Q: What does r²SCAN+rVV10 give for HgTi₂Se₄ in C2/m, monoclinic?
A: The atomic volume is 27 Å3/atom.

Task: estimate the r²SCAN+rVV10 result for AgPS₃ in P4₂/mnm, tetragonal.
Answer: atomic volume 23 Å3/atom
In experiments on AgPS3 (C2/m), the volume is 21.13 Å³/atom (diffraction).

Q: What does DFT (r2SCAN) give for ScRu₆Ga₅ in Cmmm, orthorhombic?
A: The atomic volume is 14 Å3/atom.

Task: estimate the DFT (r2SCAN) result for CrCo₂Ir in Cmcm, orthorhombic.
Answer: atomic volume 12 Å3/atom

Task: estimate the DFT (r2SCAN) result for MnTiN₂ in I4₁/amd, tetragonal.
Answer: atomic volume 10 Å3/atom

Task: estimate the DFT (r2SCAN) result for Sr₂Mg₅Ga₃ in Cmc2₁, orthorhombic.
Answer: atomic volume 25 Å3/atom

Task: estimate the r²SCAN+rVV10 result for FrCdCl3 in Pm-3m.
Answer: atomic volume 29 Å3/atom

Task: estimate the r²SCAN+rVV10 result for C₁₂H₁₈N₂S₄ in P2₁/c, monoclinic.
Answer: atomic volume 10 Å3/atom
In experiments on it, the volume is 10.36 Å³/atom (293 K, diffraction).

Q: What does DFT (r2SCAN) give for Sc₂Mg in I4/mmm, tetragonal?
A: The atomic volume is 24 Å3/atom.

Task: estimate the r²SCAN+rVV10 result for La₃BiAs in Pnma, orthorhombic.
Answer: atomic volume 32 Å3/atom

Task: estimate the DFT (r2SCAN) result for YCoSn₂ in Cmcm, orthorhombic.
Answer: atomic volume 21 Å3/atom

Q: What does DFT (r2SCAN) give for ScPd₆Tl in P4/mmm, tetragonal?
A: The atomic volume is 16 Å3/atom.

Q: What does DFT (r2SCAN) give for Cu₂AuGeSe₄ in I4̄2m, tetragonal?
A: The atomic volume is 22 Å3/atom.

Q: What does r²SCAN+U give for KMnCl3 in Pnma?
A: The atomic volume is 25 Å3/atom.

Q: What does DFT (r2SCAN) give for CaZn₂ in Fd3̄m, cubic?
A: The atomic volume is 20 Å3/atom.

Task: estimate the DFT (r2SCAN) result for CsK2PuF6 in R3.
Answer: atomic volume 22 Å3/atom

Task: estimate the r²SCAN+rVV10 result for Sn₃P₂Se₆ in P3̄, trigonal.
Answer: atomic volume 27 Å3/atom

Task: estimate the DFT (r2SCAN) result for Ca3Au4 in R-3.
Answer: atomic volume 23 Å3/atom

Task: estimate the r²SCAN+rVV10 result for CsCuS in Pnma, orthorhombic.
Answer: atomic volume 33 Å3/atom

Task: estimate the r²SCAN+U result for Li₃MoCl₆ in P3̄1c, trigonal.
Answer: atomic volume 21 Å3/atom

Task: estimate the DFT (r2SCAN) result for Ba₃SmRhO₆ in R3̄c, rhombohedral.
Answer: atomic volume 16 Å3/atom

Task: estimate the DFT (r2SCAN) result for Li2DyIO6 in R-3.
Answer: atomic volume 12 Å3/atom

Task: estimate the DFT (r2SCAN) result for Ca₄Pd₅As₅ in Cmcm, orthorhombic.
Answer: atomic volume 20 Å3/atom

Task: estimate the r²SCAN+U result for K₄LiPu₃O₁₂ in P1, triclinic.
Answer: atomic volume 15 Å3/atom